TiO2 (C2/m) | r2SCAN meta-GGA | volumetric mass density 3.784 g/cm³ | mean NN distance 1.910 Å | a-axis lattice constant 5.563 Å | b 8.292 Å | unit-cell edge length c 5.223 Å | ∠(a, c) of the conventional cell 119.2 ° [experiment: TiO2 (tetragonal): density = 4.26 g/cm³ (colourless tetragonal form)]
ScGe<sub>2</sub>NbO<sub>6</sub> (Amm2) | DFT (PBEsol) | directionally averaged hole effective mass (harmonic mean) 0.807 m₀ | Voigt–Reuss–Hill shear modulus 32.27 GPa | isotropic Young's modulus in the Voigt–Reuss–Hill (VRH) scheme 87.00 GPa | Poisson's ratio from the Hill-averaged bulk and shear moduli 0.348 | aggregate compressional wave velocity V<sub>P</sub> 5.419 km/s
HfTiCN (I41md), on the lattice of HfZrCN | HSE06 hybrid DFT | theoretical band-gap energy 0.0 eV
CdNbIr<sub>2</sub> (P4/mmm) | DFT (PBEsol) | elastic constant C<sub>13</sub> 176.4 GPa | elastic constant C<sub>33</sub> 281.4 GPa | elastic constant C<sub>44</sub> 99.84 GPa | Poisson's ratio from the Hill-averaged bulk and shear moduli 0.335 | aggregate compressional wave velocity V<sub>P</sub> 4.448 km/s | transverse wave speed c<sub>T</sub> in a polycrystalline solid 2.215 km/s
RbYLuF<sub>7</sub> (Amm2) | HSE06 hybrid DFT | theoretical band-gap energy 8.8 eV
L12 Pt<sub>3</sub>In (Pm-3m) | HISS | average volume per atom 16 Å³/atom [experiment: volume = 15.86 Å³/atom (diffraction)]
La<sub>4</sub>AuAl (P4/mmm) | PET-OMat-S (machine-learned potential) (remark: doubtful: it relaxed to a cell whose proportions differ from the given one's by over 8%) | average volume per atom 31 Å³/atom
BiSc3S2Te4 (R3m) | HSE06+D3(BJ) | conduction-band effective mass 0.60 m₀